DFT results

- low quartz (silica), (0001) surface, thickness t = 9.1 Å: DFT (PBEsol) VBM depth below vacuum 8.40 eV [measured: SiO2 (amorphous): ionisation energy 9.4 eV]
- (100)-oriented O6Sr2TiZr surface in I4/m, #87, thickness t = 11.2 Å: LDA+U VBM depth below vacuum 6.18 eV
- (001)-oriented theta-alumina surface, thickness t = 16.5 Å: PBEsol+D3 VBM depth below vacuum 6.70 eV
- (11-20)-oriented CsF6RbTi surface in P3m1, #156, thickness t = 6.0 Å: HSE06 hybrid DFT VBM depth below vacuum 9.22 eV
- (10-10)-oriented wurtzite zinc oxide surface in P6_3mc, #186, thickness t = 11.2 Å: DFT (PBEsol) VBM depth below vacuum 5.86 eV [measured: ionisation energy 7.82 eV ((10-10) face)]
- (010)-oriented GeN2Sn surface in Ima2, #46, thickness t = 11.5 Å: optB88-vdW VBM depth below vacuum 4.59 eV
- (100)-oriented As2Ga3N surface in I-4m2, #119, thickness t = 3.8 Å: DFT (PBE) VBM depth below vacuum 4.68 eV
- (11-20)-oriented As2Ga3Sb surface in P3m1, #156, thickness t = 6.2 Å: DFT (PBEsol) VBM depth below vacuum 4.90 eV
- (100)-oriented KLaO4Ti surface in P4/nmm, #129, thickness t = 9.5 Å: r2SCAN meta-GGA VBM depth below vacuum 4.63 eV
- In3SSe2 in Cm, #8, two-dimensional crystal, number of layers: 1: HSE06@PBE VBM depth below vacuum 6.56 eV
- rhombohedral antimony selenide, two-dimensional crystal, thickness of 3 layers: r2SCAN+rVV10 VBM depth below vacuum 5.28 eV [measured: Sb2Se3 (orthorhombic, Pbnm setting, Pnma): ionisation energy 5.13 eV ((100) face, XPS valence band edge and secondary electron cut-off)]
- BaCd2P2 in P-3m1, (10-11) surface, 10.3 Å film: LAK VBM depth below vacuum 3.86 eV